Calculated properties

Formula  Symmetry  Method  Volume [A^3/atom]  experiment
TlAl3Te5  Cmc2_1, #36  r²SCAN+rVV10  35  -
GdCr2B6  Immm, #71  DFT (r2SCAN)  9  -
ThPtP  I4_1md, #109  DFT (r2SCAN)  21  -
CsNaZrF6  F-43m, #216  DFT (r2SCAN)  19  -
La3Au4Si4  Pmmn, #59  DFT (r2SCAN)  22  -
Rb4Au5  R-3m, #166  DFT-PBEsol  32  -
Tl2SiCl6  P-3m1, #164  r²SCAN+rVV10  25  -
B9O13Cl  P2_1, #4  r²SCAN+rVV10  9  -
MoPt3  Pmmm, #47  DFT (r2SCAN)  15  -
Ba2MgWO6  P-3m1, #164  r²SCAN+U  15  Ba2MgWO6 (Fm-3m): volume 13.32 Å³/atom (diffraction)
CsHgOF  Cmc2_1, #36  hybrid DFT (HSE06)  29  -
Li2HfO3  Immm, #71  DFT (r2SCAN)  10  -
LaAuTe  P-62m  DFT-PBE  29  -
RbInH  R-3m, #166  DFT (r2SCAN)  29  -
Fe3AlO6  Pna21  hybrid DFT (HSE06)  10  -
Na3(CO3)F  I2_12_12_1, #24  DFT (r2SCAN)  12  -